K2Mo3As3 [P-6m2] was studied in r²SCAN+rVV10, where its maximum Drude plasma frequency equals 2.65 eV and its maximum-to-median ratio of the three principal plasma frequencies equals 3.7.
Within r²SCAN, Nb2 O5 [Cmm2, No. 35] (ISPIN = 1) is found to have a calculated minimum vertical gap between the valence and conduction bands of 3.26 eV. When Nb2 O5 (orthorhombic, Pbam) is measured, the band gap is 3.5 eV.
Within r²SCAN+rVV10, K1 La1 S2 [R-3m, No. 166] is found to have an average volume per atom of 29 Å^3/atom. As measured, it has a volume of 28.79 Å³/atom (300 K, diffraction).
Within r²SCAN+rVV10, VO2(OH) [Cc] is found to have a static εr of 29.
Al1 Cu3 Rh8 Sn4 [Pm-3m, No. 221] was studied in r²SCAN, where its average volume per atom equals 15 Å^3/atom.
Within r²SCAN+rVV10, In2 Mo1 S2 [P-3m1, No. 164] is found to have a formation enthalpy of -0.6 eV atom⁻¹.
Br6 Cs1 Rb1 Sn2 [Amm2, No. 38] was studied in r²SCAN+rVV10, averaged at 300 K, where its average hole effective mass equals 0.11 m₀.
Within r²SCAN+rVV10, Cl2 Hg1 [R-3m, No. 166] is found to have an effective mass of electrons of 0.38 m₀.
bromide of Millon's base (Hg2NBr) was studied in r²SCAN+rVV10, where its four-phonon scattering fraction for heat-carrying modes at 300 K from the Boltzmann transport equation with r2SCAN equals 26 % and its highest principal lattice thermal conductivity (LTC) at 300 K from an r2SCAN phonon BTE calculation equals 2.91 W/(m·K).
Within LDA, Ba2 N3 [P-1, No. 2] is found to have a net magnetic moment μ of 0.0 Bohr magnetons per atom.
Within rev-vdW-DF2, Cl2 Lu1 N1 O2 [Amm2, No. 38] is found to have a net magnetic moment μ of 0.0 Bohr magnetons per atom.
Within r²SCAN, B1 F6 Lu1 [Pca2_1, No. 29] is found to have a static εr of 6.
Within r²SCAN, Br3 Cs1 Mg1 [Pm-3m, No. 221] is found to have a density ρ of 4.21 g/cc, a decomposition energy (negative if stable) of 38 meV atom⁻¹ and an E_coh of 3.14 eV atom⁻¹.
B1 ZnO was studied in r²SCAN, where its electron DOS mass equals 0.22 m₀, its effective electron mass mn* in the direction of lowest mass equals 0.22 m₀, its m*e along the heaviest axis equals 0.22 m₀, its energy separation to the next conduction band at the CBM equals 5.00 eV, its DOS effective mass md* for holes equals 9.06 m₀ and its lowest hole effective mass in any crystal direction equals 0.95 m₀. As measured, ZnO (P63mc) has an electron mass of 0.28 m_e (density-of-states). As measured, ZnO (wurtzite, P63mc) has a hole mass of 0.59 m_e (single value).
Within r²SCAN, Cu1 Ge1 Lu1 [P6_3mc, No. 186] is found to have a net magnetic moment μ of 0.0 Bohr magnetons per atom.
B1 Ga1 Li2 O4 [I-4, No. 82] was studied in HSE06, where its average volume per atom equals 9 Å^3/atom.